[r²SCAN+rVV10] Cs2TeSe4 [C2/m, no. 12]: bulk modulus B0 = 19 GPa
[r²SCAN+rVV10] CuZnAuSnS4(101) slab [I-4, no. 82] (remark: perhaps lowered by a distortion): γ_surf = 0.50 J/m^2
[r²SCAN] Mg3Al4Rh(HPO4)4(PO4)4·8H2O [P1, no. 1]: heat of formation = -2.04 eV per atom
[LDA] Ni3CdN [Pm-3m]: G-modulus = 83 GPa, elastic modulus = 223 GPa
[r²SCAN] nickel zinc phosphide (Ni2ZnP) [Pnma, no. 62], (100) face, spin polarization neglected: γ_surf = 1.33 J/m^2
[HSE06] lisiguangite (BiCuPtS3): theoretical lowest direct bandgap = 1.33 eV, theoretical energy gap including spin-orbit interaction = 0.95 eV
[DD-r²SCANH with spin-orbit coupling] NbSbO4 [Pbcn, no. 60]: theoretical bandgap = 4.08 eV [measured: NbSbO4 (Pna21): band gap = 3.1 eV (powder, diffuse reflectance)]
[HSE06] ordered In0.5Al0.5Sb [P-4m2, no. 115]: theoretical bandgap = 1.27 eV